At the LAK level, the (010) surface of silver aluminum oxide (AgAlO2) (space group Pna21) (3.4 Å thick film) shows a computed smallest direct gap of 1.936 eV. At the optB88-vdW level, CuAu7 (space group Fm-3m) shows a density of states within about 0.4 eV of the Fermi level of 0.301 states/eV per atom. At the GGA-PBE level, Ge3Si5 (space group R3m) shows a lattice constant a of 3.947 Å and a lattice constant c of 38.57 Å. According to r²SCAN, an indium-for-silicon substitution (site 5 of 7) in SnSi7C8 (space group P3m1) (In doping level: 14.3%) has a lattice constant a of 3.174 Å, a lattice constant c of 21.41 Å, a mean distance from the doped site to its 4 nearest neighbours of 2.180 Å and a change in volume per atom of 6.063 %. Experimentally, Fe (Im-3m) has a volume of 11.73 Å³/atom (diffraction). According to GGA-PBE, bcc iron has a volume of 11.5 Å³/atom. According to PET-OMAD-S (machine-learned potential), the (110) surface of MoGeSi (space group I4mm) (4.6 Å film) has a surface energy of 1.87 J/m2. At the GGA-PBE level, Ge2SnSiO8 (space group Pmmm) shows a mean electron effective mass of 0.25 m_e. At the DFT-LDA level, melilite-type Ba2ZnGe2O7 (remark: doubtful: it includes the strain energy of another functional's geometry) shows a formation energy of -2.43 eV/atom. According to r2SCAN+D3(BJ), a nanosheet of stannic oxide (SnO2) (space group P63mc) (thickness of 3 layers) has a cleavage energy of 0.42 J/m2. Measurements on bulk Bi2Te3 (R-3m) find a smallest direct gap of 0.18 eV. At the PBEsol+D3(BJ) level, a nanosheet of bismuth(III) telluride (Bi2Te3) (space group R-3m) (thickness of 3 layers) shows a computed smallest direct gap of 0.489 eV. At the optB88-vdW level, B substituting for Si (next to 4 Si) in SnSi7 (space group P-43m) (1 in 28) shows a computed gap between filled and empty levels of 0.000 eV. According to r²SCAN, the (11-20) surface of HfNb2VC4 (space group R3m) (6.3 Å thick film) has a work function of 3.75 eV.